How well do first-principles methods describe Rb2CdSe2O6 (R-3m)?

Lattice constant c. Calculations give 19.64 Å with PBEsol, 19.13 Å with LDA, 19.9 Å with HSE06 and 19.72 Å with r2SCAN. In the lab it is 19.669 Å (298 K, diffraction).

Lattice constant a. Calculations give 5.754 Å with PBEsol, 5.782 Å with HSE06, 5.77 Å with r2SCAN and 5.675 Å with LDA. Measurements give 5.75 Å (298 K, diffraction).

Volume. Calculations give 16.17 Å³/atom with LDA, 17.46 Å³/atom with HSE06, 18.16 Å³/atom with MACE-MPA-0 (machine-learned potential), 17.11 Å³/atom with PET-MAD-S 1.6 (machine-learned potential), 17.54 Å³/atom with revTPSS, 17.14 Å³/atom with r2SCAN, 18.16 Å³/atom with PBE and 17.06 Å³/atom with PBEsol. Experiment gives 17.07 Å³/atom (298 K, diffraction).

Band gap. Calculations give 3.70 eV with LDA, 5.45 eV with HSE06@PBE, 3.96 eV with revTPSS, 5.30 eV with HSE06, 3.79 eV with PBEsol, 3.50 eV with PBE, 3.78 eV with PW91, 6.51 eV with GW (G0W0@r²SCAN), 6.11 eV with PBE0@PBE, 4.19 eV with PBE+D3(BJ) and 4.46 eV with r2SCAN. Experiment gives 4.75 eV (powder, UV-vis diffuse reflectance).